Calculated properties

According to DFT (PBEsol), Hf2 Si1 (space group I4/mcm, no. 140) (-1.5% [100] uniaxial strain) has an electronic DOS in a window of about ±0.2 eV centered on the Fermi energy of 0.416 states/eV per atom, an energy difference ΔE with respect to the unstrained lattice of 2.988 meV/atom and an applied uniaxial stress (σ > 0 for tension) of -3.445 GPa.

At the DFT (PBEsol) level, CrV3P4 (space group Pm) shows a V/N of 13 Å^3/atom.

According to MACE-MPA-0 (machine-learned potential), VNi5 (space group C2/m) has an isotropic shear modulus μ (Hill approximation) of 94.86 GPa, a VRH Young's modulus of 247.8 GPa, a ν (Hill average) of 0.306, a speed of sound (longitudinal, polycrystalline) of 6.308 km s⁻¹, an isotropic aggregate VS of 3.333 km s⁻¹ and a Debye temperature derived from elastic moduli of 496.3 K.

According to HSE06+BSE, Cl2 O2 Pb2 Zn1 (space group C2/m, no. 12) (+3% equibiaxial strain in (001)) has a n(589 nm) with excitonic effects of 2.422.

According to DFT (r2SCAN), Fe1 Mn5 (space group Cm, no. 8) (-1.6% equibiaxial strain in (100)) has an electronic DOS in a window of about ±0.2 eV centered on the Fermi energy of 1.158 states/eV per atom, an energy difference ΔE with respect to the unstrained lattice of 9.346 meV/atom and an average in-plane stress (tensile positive) of -9.301 GPa.

At the DFT (r2SCAN) level, Ce1 Fe1 Ge2 (space group Cmcm, no. 63) (remark: doubtful: the average over energy may be far from the value at the Fermi level itself, and can even change the other way) shows an electronic DOS in a window of about ±0.2 eV centered on the Fermi energy of 1.222 states/eV per atom.

According to HSE03, Ti8Ru3Pd (space group P4/mmm) has an electronic DOS in a window of about ±0.4 eV centered on the Fermi energy of 0.710 states/eV per atom.

At the SevenNet-0 (machine-learned potential) level, Cd1 Fe2 Ti1 (space group P4/mmm, no. 123) (remark: doubtful: it relaxed to a cell whose proportions differ from the given one's by over 8%) shows a min. optical phonon freq. at Γ (imag. as negative) of 100.1 cm⁻¹.

At the HSE06+D3(BJ) level, Mo4 Re1 S9 Te1 (space group Cm, no. 8) (-0.8% equibiaxial strain in (001)) (remark: doubtful: the cells may be in different spin or electronic states, so their differences needn't come from the stated change) shows a total magnetic moment per atom of 0.0 μB per atom.

According to DFT (r2SCAN), Al6 Co1 Ti1 (space group P-6m2, no. 187) has a V/N of 16 Å^3/atom.

According to DFT (PBEsol), ZnGaAlS4 (space group I-4) has a V/N of 20 Å^3/atom.

In the lab, unstrained MgTe (P63mc) shows a volume of 32.42 Å³/atom (diffraction). According to DFT (PBEsol), NiAs-type MgTe (space group P63/mmc) (+0.5% uniaxial strain along [1-100]) has a V/N of 26 Å^3/atom.